{"formula": "hexagonal SrScGeH", "sg": "#187", "xc": "PBEsol", "cell volume per atom [A^3/atom]": 20.3}
{"formula": "monoclinic BiVTe4", "sg": "#10", "xc": "PBEsol", "cell volume per atom [A^3/atom]": 28.6}
{"formula": "SnSSe", "case": "two-dimensional (2D) nanosheet", "xc": "HSEsol", "valence band maximum below the vacuum level [eV]": 6.71}
{"formula": "trigonal Al3PAsSb", "sg": "#156", "xc": "PET-OMat-S (machine-learned potential)", "cell volume per atom [A^3/atom]": 24.7}
{"formula": "Y4Sc2InBN8", "sg": "Pm", "xc": "PBE", "density ρ [g/cm³]": 5.004, "mean nearest-neighbour (NN) spacing [Å]": 2.056, "lattice constant a [Å]": 5.938, "unit-cell parameter b [Å]": 3.459, "c-axis length [Å]": 11.11, "conventional unit cell angle β [deg]": 96.40}
{"formula": "trigonal ordered In0.75Ga0.25Se0.5S0.5", "sg": "#156", "case": "(0001) biaxial strain, ε = -2%", "xc": "HSE06@PBE", "calculated E_gap [eV]": 1.65}
{"formula": "monoclinic ordered Ga0.5Al0.5Sb", "sg": "#8", "case": "shear strain of +6.75% between the [100] and [010] directions", "xc": "RPBE", "calculated smallest valence-to-conduction band gap at the same k-point [eV]": 0.362}
{"formula": "monoclinic Mg3Al2N4", "sg": "#15", "case": "under uniaxial strain of -1.5% in the [001] direction", "xc": "vdW-DF", "calculated smallest valence-to-conduction band gap at the same k-point [eV]": 2.973}
{"formula": "rhombohedral ordered In0.75Al0.25P0.5As0.5", "sg": "#160", "xc": "PBEsol", "calculated E_gap [eV]": 0.31}
{"formula": "rhombohedral Au2Cl3", "sg": "#167", "xc": "LDA", "remark": "doubtful", "cell volume per atom [A^3/atom]": 21.4}
{"formula": "tetragonal SrPdO2", "sg": "#123", "xc": "PBE", "cell volume per atom [A^3/atom]": 14.8}
{"formula": "FeB-type TiSi", "sg": "Pnma", "xc": "r2SCAN", "electronic density of states near the Fermi level (within about 0.4 eV) [states/eV per atom]": 0.358}
{"formula": "low-temperature 2H-BaMnO3", "observed": "a = 9.847, c = 4.808 Å (diffraction); BaMnO3 (β, hexagonal, P63/mmc): density 6.11 g/cm³ (X-ray density)", "xc": "PBEsol", "lattice constant a [Å]": 9.834, "c-axis length [Å]": 4.892, "density ρ [g/cm³]": 5.843, "mean nearest-neighbour (NN) spacing [Å]": 2.072, "shortest bond length from Ba to its first coordination sphere [Å]": 2.778, "longest Ba–X distance (X = first-shell neighbor) [Å]": 2.871}
{"formula": "orthorhombic PbSnF4", "sg": "#20", "case": "(010) biaxial strain, ε = -1%", "xc": "PBEsol", "cell volume per atom [A^3/atom]": 17.2}
{"formula": "tetragonal Ho5Co2Bi", "sg": "#140", "xc": "PBE", "lattice constant a [Å]": 7.539, "c-axis length [Å]": 13.88}
{"formula": "orthorhombic ordered W0.25Mo0.75S1.5Te0.5", "sg": "#44", "case": "(010) biaxial strain, ε = -1.5%", "xc": "r²SCAN+D3(BJ)", "conduction-band effective mass [m0]": 0.60}